DFT results

| compound | symmetry | system | functional | result | measured |
|---|---|---|---|---|---|
| VCu2 | Immm | - | PBEsol | lattice parameter a 2.444 Å; cell length b 3.847 Å; lattice parameter c 7.536 Å; volumetric mass density 8.344 g/cc; average nearest-neighbor distance ⟨d_NN⟩ 2.444 Å | - |
| Sc2In3Ga2N7 | I4mm | at 6 GPa | r2SCAN | lattice parameter a 3.171 Å; lattice parameter c 31.20 Å; volumetric mass density 7.112 g/cc; average nearest-neighbor distance ⟨d_NN⟩ 2.172 Å; distance from scandium to the closest atom in its first coordination shell 2.104 Å; distance from Sc to its farthest first-shell neighbor 2.314 Å | - |
| BaF2 (barium fluoride) | P6_3/mmc | at 4 GPa | r2SCAN | lattice parameter a 4.356 Å; lattice parameter c 5.775 Å; volumetric mass density 6.135 g/cc; average nearest-neighbor distance ⟨d_NN⟩ 2.639 Å; distance from barium to the closest atom in its first coordination shell 2.515 Å; distance from Ba to its farthest first-shell neighbor 2.515 Å | BaF2 (fluorite, Fm-3m) at ambient pressure: density 4.83 g/cm³ |
| Cu2HfP2 | P-3m1 | - | r2SCAN | lattice parameter a 3.782 Å; lattice parameter c 6.134 Å; volumetric mass density 8.033 g/cc; average nearest-neighbor distance ⟨d_NN⟩ 2.371 Å; distance from phosphorus to the closest atom in its first coordination shell 2.299 Å; distance from P to its farthest first-shell neighbor 2.659 Å | a = 3.799, c = 6.16 Å (powder) |
| Au2AgSn4 | R-3m | at 6 GPa | r2SCAN | lattice parameter a 4.449 Å; lattice parameter c 27.55 Å; volumetric mass density 10.30 g/cc; average nearest-neighbor distance ⟨d_NN⟩ 2.765 Å; distance from silver to the closest atom in its first coordination shell 2.729 Å; distance from Ag to its farthest first-shell neighbor 2.880 Å | - |
| ordered Mg6AgAl0.5Ga0.5 | Cmmm | -0.5% biaxial strain in the (001) plane | PBEsol | lattice parameter a 6.389 Å; cell length b 15.84 Å; lattice parameter c 6.446 Å; volumetric mass density 3.076 g/cc; average nearest-neighbor distance ⟨d_NN⟩ 2.934 Å; distance from aluminum to the closest atom in its first coordination shell 2.890 Å | - |
| ScNb3C2P2 | P3m1 | +1% uniaxial strain along [1-100] | r2SCAN | lattice parameter a 3.327 Å; lattice parameter c 11.80 Å; volumetric mass density 6.052 g/cc; average nearest-neighbor distance ⟨d_NN⟩ 2.326 Å; distance from niobium to the closest atom in its first coordination shell 2.231 Å; distance from Nb to its farthest first-shell neighbor 2.268 Å | - |
| rosiaite-type nickel antimonate | - | - | r2SCAN | lattice parameter a 5.171 Å; lattice parameter c 4.421 Å; volumetric mass density 6.457 g/cc; average nearest-neighbor distance ⟨d_NN⟩ 2.008 Å; distance from nickel to the closest atom in its first coordination shell 2.138 Å; distance from Ni to its farthest first-shell neighbor 2.138 Å | a = 5.076, c = 4.533 Å (powder XRD) |
| ordered Cu2Sn0.5Ge0.5Te3 | Cm | - | r2SCAN | lattice parameter a 7.398 Å; cell length b 12.83 Å; lattice parameter c 7.397 Å; volumetric mass density 6.038 g/cc; average nearest-neighbor distance ⟨d_NN⟩ 2.585 Å; β (conventional cell) 108.4 ° | - |
| Sc4ZrNi5 | P4/mmm | - | r2SCAN | lattice parameter a 3.151 Å; lattice parameter c 15.95 Å; volumetric mass density 5.919 g/cc; average nearest-neighbor distance ⟨d_NN⟩ 2.723 Å; distance from zirconium to the closest atom in its first coordination shell 2.705 Å; distance from Zr to its farthest first-shell neighbor 2.705 Å | - |
| UCuP2 | I4/mmm | +1.5% biaxial strain in the (001) plane | PBEsol | lattice parameter a 3.778 Å; lattice parameter c 17.83 Å; volumetric mass density 9.486 g/cc; average nearest-neighbor distance ⟨d_NN⟩ 2.548 Å; distance from copper to the closest atom in its first coordination shell 2.398 Å; distance from Cu to its farthest first-shell neighbor 2.672 Å | unstrained UCuP2 (I4/mmm): a = 3.803 Å (tabulated in-plane U-U distance); unstrained UCuP2 (tetragonal): density 9.01 g/cm³ |
| BaSr3Zr4O12 | P-42m | +0.5% biaxial strain in the (001) plane | r2SCAN | lattice parameter a 5.848 Å; lattice parameter c 8.364 Å; volumetric mass density 5.556 g/cc; average nearest-neighbor distance ⟨d_NN⟩ 2.211 Å; distance from zirconium to the closest atom in its first coordination shell 2.075 Å; distance from Zr to its farthest first-shell neighbor 2.109 Å | - |
| ordered CdSe0.75Te0.25 | Cm | +2.4% biaxial strain in the (100) plane | r2SCAN | lattice parameter a 16.14 Å; cell length b 4.528 Å; lattice parameter c 7.819 Å; volumetric mass density 5.407 g/cc; average nearest-neighbor distance ⟨d_NN⟩ 2.700 Å; distance from selenium to the closest atom in its first coordination shell 2.671 Å | - |
| Sc3GaAl3N7 | R3m | -1% uniaxial strain along [1-100] | r2SCAN | lattice parameter a 3.015 Å; lattice parameter c 51.60 Å; volumetric mass density 4.672 g/cc; average nearest-neighbor distance ⟨d_NN⟩ 2.095 Å; distance from aluminum to the closest atom in its first coordination shell 2.058 Å; distance from Al to its farthest first-shell neighbor 2.107 Å | - |
| Sc4P2SbAsO16 | Immm | +2.4% uniaxial strain along [010] | r2SCAN | lattice parameter a 6.365 Å; cell length b 6.838 Å; lattice parameter c 11.67 Å; volumetric mass density 4.541 g/cc; average nearest-neighbor distance ⟨d_NN⟩ 1.815 Å; distance from antimony to the closest atom in its first coordination shell 1.900 Å | - |
| Cu2ZnGeSTe3 | Cm | +2.4% biaxial strain in the (001) plane | r2SCAN | lattice parameter a 8.427 Å; cell length b 8.503 Å; lattice parameter c 7.011 Å; volumetric mass density 5.583 g/cc; average nearest-neighbor distance ⟨d_NN⟩ 2.420 Å; distance from copper to the closest atom in its first coordination shell 2.288 Å | - |
| Ag2GeSSe2 | Cmc2_1 | - | r2SCAN | lattice parameter a 12.28 Å; cell length b 7.226 Å; lattice parameter c 6.594 Å; volumetric mass density 5.432 g/cc; average nearest-neighbor distance ⟨d_NN⟩ 2.387 Å | - |
| LiLuO2 | I4_1/amd | +1.5% biaxial strain in the (110) plane | HSE06 | lattice parameter a 4.372 Å; lattice parameter c 10.32 Å; volumetric mass density 7.204 g/cc; average nearest-neighbor distance ⟨d_NN⟩ 2.207 Å; distance from lutetium to the closest atom in its first coordination shell 2.207 Å; distance from Lu to its farthest first-shell neighbor 2.276 Å | unstrained LiLuO2 (tetragonal, I41/amd): a = 4.37, c = 9.9 Å (powder) |
| ordered TiSe1.5Te0.5 | P-6m2 | +2.4% uniaxial strain along [0001] | r2SCAN+D3(BJ) | lattice parameter a 3.532 Å; lattice parameter c 26.39 Å; volumetric mass density 5.361 g/cc; average nearest-neighbor distance ⟨d_NN⟩ 2.624 Å; distance from tellurium to the closest atom in its first coordination shell 2.746 Å; distance from Te to its farthest first-shell neighbor 2.746 Å | - |
| MoB (molybdenum monoboride) | I4_1/amd | -3% uniaxial strain along [001] | r2SCAN | lattice parameter a 3.140 Å; lattice parameter c 16.46 Å; volumetric mass density 8.738 g/cc; average nearest-neighbor distance ⟨d_NN⟩ 2.088 Å; distance from molybdenum to the closest atom in its first coordination shell 2.308 Å; distance from Mo to its farthest first-shell neighbor 2.423 Å | unstrained MoB (MoB type, I41/amd): a = 3.11 Å; unstrained MoB (tetragonal, I41/amd): density 8.77 g/cm³ (X-ray density) |
| Hf3Co6B3Si2Ge | Fmm2 | - | r2SCAN | lattice parameter a 5.079 Å; cell length b 15.24 Å; lattice parameter c 9.040 Å; volumetric mass density 9.968 g/cc; average nearest-neighbor distance ⟨d_NN⟩ 2.207 Å; distance from hafnium to the closest atom in its first coordination shell 2.693 Å | - |
| CuSnZn2O4 | Imm2 | at 4 GPa | rev-vdW-DF2 | lattice parameter a 5.519 Å; cell length b 5.520 Å; lattice parameter c 7.116 Å; volumetric mass density 5.775 g/cc; average nearest-neighbor distance ⟨d_NN⟩ 2.007 Å; distance from oxygen to the closest atom in its first coordination shell 1.964 Å | - |
| Ti4N3SO | Cm | - | r2SCAN | lattice parameter a 10.07 Å; cell length b 3.000 Å; lattice parameter c 7.911 Å; volumetric mass density 4.387 g/cc; average nearest-neighbor distance ⟨d_NN⟩ 2.060 Å; β (conventional cell) 116.9 ° | - |
| ordered Hg0.5Zn0.5Se0.5Te0.5 | Pmn2_1 | +1% uniaxial strain along [100] | r2SCAN | lattice parameter a 4.342 Å; cell length b 8.752 Å; lattice parameter c 6.035 Å; volumetric mass density 6.843 g/cc; average nearest-neighbor distance ⟨d_NN⟩ 2.569 Å; distance from mercury to the closest atom in its first coordination shell 2.687 Å | - |
| Rh3Ni7 | C2/m | +2% biaxial strain in the (100) plane | PBEsol | lattice parameter a 12.75 Å; cell length b 3.650 Å; lattice parameter c 5.160 Å; volumetric mass density 10.16 g/cc; average nearest-neighbor distance ⟨d_NN⟩ 2.480 Å; distance from rhodium to the closest atom in its first coordination shell 2.485 Å | - |
| ordered Hf0.5Zr0.5SnS4 | C2/m | - | r2SCAN | lattice parameter a 12.80 Å; cell length b 7.344 Å; lattice parameter c 7.340 Å; volumetric mass density 4.461 g/cc; average nearest-neighbor distance ⟨d_NN⟩ 2.552 Å; β (conventional cell) 124.5 ° | - |
| C4H6N2Te2Ge | Pmmn | - | r2SCAN+D3(BJ) | lattice parameter a 8.120 Å; cell length b 11.07 Å; lattice parameter c 5.487 Å; volumetric mass density 2.761 g/cc; average nearest-neighbor distance ⟨d_NN⟩ 1.279 Å; distance from germanium to the closest atom in its first coordination shell 1.866 Å | - |
| wurtzite-stannite Ag2HgSnSe4 | - | +3% uniaxial strain along [010] | r2SCAN | lattice parameter a 8.356 Å; cell length b 7.724 Å; lattice parameter c 7.045 Å; volumetric mass density 6.215 g/cc; average nearest-neighbor distance ⟨d_NN⟩ 2.596 Å; distance from silver to the closest atom in its first coordination shell 2.641 Å | Ag2HgSnSe4 (Pmn21): a = 8.461, b = 7.34, c = 6.99 Å (diffraction, on the paper's own axes); unstrained Ag2HgSnSe4 (orthorhombic, Pmn21): density 6.523 g/cm³ (calculated from X-ray data) |
| Co3Al2 | R-3m | +1.6% uniaxial strain along [0001] | r2SCAN | lattice parameter a 4.933 Å; lattice parameter c 18.46 Å; volumetric mass density 5.908 g/cc; average nearest-neighbor distance ⟨d_NN⟩ 2.468 Å; distance from aluminum to the closest atom in its first coordination shell 2.472 Å; distance from Al to its farthest first-shell neighbor 2.617 Å | - |
| VSn4S8Se2 | P3m1 | - | r2SCAN+rVV10 | lattice parameter a 3.633 Å; lattice parameter c 29.82 Å; volumetric mass density 4.580 g/cc; average nearest-neighbor distance ⟨d_NN⟩ 2.552 Å | - |
| ordered MgCu2Si0.5Ge0.5S3Se | Cm | at 5 GPa | r2SCAN | lattice parameter a 10.22 Å; cell length b 7.619 Å; lattice parameter c 7.621 Å; volumetric mass density 4.216 g/cc; average nearest-neighbor distance ⟨d_NN⟩ 2.232 Å; distance from magnesium to the closest atom in its first coordination shell 2.398 Å | - |
| Ti2Zn3Al3 | Pmmm | - | r2SCAN | lattice parameter a 3.911 Å; cell length b 3.941 Å; lattice parameter c 7.735 Å; volumetric mass density 5.193 g/cc; average nearest-neighbor distance ⟨d_NN⟩ 2.743 Å | - |